Computed values

compound	space group	case	functional	remark	result	measured
cubic perovskite cesium cadmium fluoride	-	-1% isotropic strain within the (001) plane	PET-OMat-S (machine-learned potential)	-	energy difference ΔE with respect to the unstrained lattice 1.252 meV/atom; half-trace of the in-plane stress tensor (compression negative) -1.079 GPa	-
MnCaSrF$_6$	Aea2, no. 41	-	PBE+U	-	magnetic moment 0.00 μB/atom	-
PtHfS$_2$Se$_2$	Pm, no. 6	under uniaxial strain of -2% in the [010] direction	LDA	-	calculated bandgap energy 0.29 eV	-
Al$_2$NP	P3m1, no. 156	-	PET-MAD-S 1.6 (machine-learned potential)	-	VRH shear modulus G 67.54 GPa; VRH Young's modulus 171.2 GPa; C$_{11}$ 202.6 GPa; C$_{12}$ 70.98 GPa; C$_{13}$ 73.49 GPa; C$_{33}$ 275.1 GPa	-
VMnBa$_2$O$_6$	P4/mmm, no. 123	-	PBEsol	-	lowest optical phonon frequency at Γ (imaginary shown as negative) -177.6 cm⁻¹	-
Zn$_2$SrP$_2$	P$\bar{3}$m1, no. 164	+3% shear, axes [11$\bar{2}$0] and [0001]	LDA	-	harmonic mean of the directional hole effective masses 0.213 m₀; energy difference ΔE with respect to the unstrained lattice 2.308 meV/atom; τ 1.267 GPa	-
Cd3ZnSe4	P-43m	-	PBE	-	volume 28.1 Å³/atom	-
Ga$_2$La	P6/mmm, no. 191	-	PET-MAD-S 1.6 (machine-learned potential)	-	ΔE$_f$ -0.81 eV/atom	formation enthalpy = -207.6 kJ/mol (298 K, direct synthesis calorimetry)
paraelectric lithium niobate	-	-1.5% isotropic strain within the (0001) plane	SevenNet-0 (machine-learned potential)	-	energy difference ΔE with respect to the unstrained lattice 3.638 meV/atom; half-trace of the in-plane stress tensor (compression negative) -3.572 GPa	-
TiZrSr$_2$O$_6$	P4/mcc, no. 124	-	MACE-MPA-0 (machine-learned potential)	-	highest Γ-point phonon frequency of the simulation cell 826.8 cm⁻¹; relative energy E$_{rel}$ (reference: I4/m ordering) 12.23 meV/atom	-
NiPtTi$_2$Si$_4$	Pm, no. 6	-0.8% isotropic strain within the (001) plane	PW91	-	mean density of states in a window of roughly ±0.2 eV centred on E$_F$ 0.388 states/eV per atom	-
ordered W$_{0.5}$Mo$_{0.5}$S$_2$	-	two-dimensional structure, isotropic in-plane strain of +1%	rev-vdW-DF2	-	conduction band minimum below the vacuum level 4.21 eV	-
ordered Cd$_{0.25}$Mg$_{0.75}$O	P$\bar{4}$m2, no. 115	-	MACE-MPA-0 (machine-learned potential)	-	C$_{44}$ 55.25 GPa; Poisson's ratio (Hill) 0.334; polycrystalline P-wave velocity 6.226 km/s; speed of sound (shear waves, polycrystal) 3.105 km/s; Debye temperature Θ$_D$ from the average sound velocity 438.2 K	-
Mg2Zn3O5	Imm2	+3% biaxial strain in the (010) plane, other dimensions held	rigid-ion Morse (force field)	-	energy difference ΔE with respect to the unstrained lattice 19.30 meV/atom; half-trace of the in-plane stress tensor (compression negative) 8.145 GPa	-
tungsten digermanide (WGe$_2$)	I4/mmm, no. 139	uniaxially strained by +1.5% along [001], zero transverse strain	r²SCAN	-	mean density of states in a window of roughly ±0.2 eV centred on E$_F$ 0.252 states/eV per atom; avg. Fermi velocity v$_F$ 4.768 10⁵ m/s	-
WMoO6	P4/mmm	-	PBE	-	ΔE$_f$ -2.01 eV/atom	-
β-yttrium disilicate	-	under uniaxial strain of +1.6% in the [001] direction	PBE	-	maximum first-shell bond length around oxygen 1.652 Å; strain averaged over the two transverse directions -0.522 %	-
RhRu	P3m1, no. 156	-	PBE	doubtful: it includes the strain energy of another functional's geometry	ΔE$_f$ 0.02 eV/atom	-
CdSn5O6	Pmm2	-4.5% biaxial strain in the (001) plane	LDA	-	mean density of states in a window of roughly ±0.4 eV centred on E$_F$ 0.130 states/eV per atom; energy difference ΔE with respect to the unstrained lattice 39.80 meV/atom; half-trace of the in-plane stress tensor (compression negative) -9.746 GPa	-
gallium antimonide (GaSb)	-	-	r²SCAN	-	volume 28.7 Å³/atom	-
ordered In$_{0.5}$Ga$_{0.5}$N	P3m1, no. 156	-1% isotropic strain within the (0001) plane	GW (G0W0@PBE)	-	calculated bandgap energy 0.54 eV	In0.5Ga0.5N (alloy, wurtzite, P63mc): band gap = 1.75 eV (film, 295 K, optical absorption)
Sc3GaN4	R-3m	-	PBEsol	-	volume 10.7 Å³/atom	-
CaSrAl7Ge	P4mm	-	PET-OMat-S (machine-learned potential)	-	lowest optical phonon frequency at Γ (imaginary shown as negative) 33.52 cm⁻¹	-
ordered GeSe$_{0.5}$Te$_{0.5}$	-	two-dimensional structure, +1% in-plane uniaxial strain perpendicular to the shortest lattice vector	GLLB-SC	-	harmonic mean of the directional hole effective masses 0.186 m₀	-
LaTe2I2	-	sheet, on the lattice of HfTe2I2	PBEsol	-	conduction band minimum below the vacuum level 4.90 eV	-
Co$_2$Ta	Fd$\bar{3}$m, no. 227	-	PBEsol	-	density ρ 13.57 g/cm³; average nearest-neighbor distance 2.482 Å; unit cell dimension a 6.638 Å; average of the 16 shortest interatomic distances from the Ta site 2.783 Å	a = 6.761 Å (C15, 298 K); Co2Ta (α, MgZn2 type, P63/mmc): density = 12.73 g/cm³ (X-ray density, X-ray diffraction)
BiSrS$_2$F	P4/nmm, no. 129	-	HSE06@PBE	-	calculated smallest direct gap 1.248 eV	optical gap = 1.07 eV (at an unstated temperature, by optical absorption, on a powder)
CdTaSe$_2$	P$\bar{6}$m2, no. 187	-	SevenNet-0 (machine-learned potential)	-	C$_{44}$ 14.59 GPa; Poisson's ratio (Hill) 0.322	-
Pb$_2$SnSiGe$_4$	Amm2, no. 38	+1.5% isotropic strain within the (010) plane	r²SCAN	-	volume 28.8 Å³/atom	-
Zn$_2$MgO$_3$	P3m1, no. 156	biaxially strained by +2.25% in the (0001) plane, cell otherwise fixed	LDA	-	energy difference ΔE with respect to the unstrained lattice 12.33 meV/atom; half-trace of the in-plane stress tensor (compression negative) 7.322 GPa	-
La3Tl	Pm-3m	+1.5% biaxial strain in the (001) plane	PBEsol	-	volume 31.1 Å³/atom	unstrained La3Tl (Pm-3m): volume = 32.39 Å³/atom (diffraction)
ZnPdTi$_2$	P4/mmm, no. 123	-	MACE-MPA-0 (machine-learned potential)	without LO-TO splitting	ω$_{max}$(Γ) 211 cm⁻¹	-